Simulation summary

1. CrPb2 [P6_222]: SevenNet-l3i5 (machine-learned potential) (remark: without LO-TO splitting) top zone-centre optical mode 111 cm⁻¹
2. MoW3 [Fm-3m]: LAK electronic DOS in a window of about ±0.4 eV centered on the Fermi energy 0.415 states/eV per atom, enthalpy of mixing ΔH_mix with respect to pure Im-3m molybdenum and Im-3m tungsten -3.070 meV per atom
3. magnesium germanium nitride [R-3m]: PBEsol compression modulus 198 GPa
4. A15 V3Sb: PET-OMat-S (machine-learned potential) volume 15.0 Å3/atom [measured: volume = 15.07 Å³/atom (diffraction)]